RuAl [P$\bar{6}$m2, hexagonal] by GGA-PBE => density of states within about 0.2 eV of the Fermi energy 0.543 states/eV per atom, average band velocity magnitude at E$_{F}$ 6.118 10⁵ m/s
NaLaO2 [I41/amd] by HSEsol => theoretical E$_{g}$^dir 4.448 eV
Co2FeSi [Fm-3m] by GGA-PBEsol => enthalpy of formation -0.38 eV/atom; vs experimental value: formation enthalpy -154 kJ/mol (powder, 298 K, high-temperature direct synthesis calorimetry)
TiCo4Al8 [I4/mmm] by GGA-PBE => enthalpy of formation -0.45 eV/atom
face-centered cubic Al by GGA-PBEsol => bulk modulus B$_{0}$ 80 GPa; vs experimental value: bulk modulus 76 GPa (fcc, 298 K, from elastic constants)
Zn$_{4}$ZrN$_{2}$As$_{2}$ [P4/mmm, tetragonal] by MACE-MPA-0 (machine-learned potential) (remark: doubtful: the cell is unstable against strain in DFT) => C44 37.78 GPa
Fe4Ti4Ge5Sn2 [Fmm2] by GGA-PBE => a-axis lattice constant 5.099 Å, length of lattice vector b 19.11 Å, unit-cell edge length c 19.09 Å
In4PAsSb2 [R3m], +2% biaxial strain in the (0001) plane by r²SCAN+rVV10 (remark: doubtful) => density of states within about 0.2 eV of the Fermi energy 0.026 states/eV per atom